HgSe3Zn2 (space group Imm2) | HSE06@PBE | calculated band gap: 1.3 eV
Mg2Si (space group Fm-3m), (111) surface, 7.3 Å film | HSE06@PBE | calculated band gap: 1.2 eV; vs expt.: bulk Mg2Si (antifluorite, Fm-3m): band gap 0.77 eV (0 K)
3C-SiC (space group F-43m), (110) surface, 7.7 Å film, hydrogen-capped | HSE06@PBE | calculated band gap: 3.0 eV; vs expt.: bulk SiC (β (cubic, diamond-type), F-43m): band gap 2.2 eV
W2B (space group I4/mcm), (101) surface, 9.0 Å film | PW91 | calculated band gap: 0.0 eV; vs expt.: bulk W2B (I4/mcm): band gap 0 eV (a metal, no gap)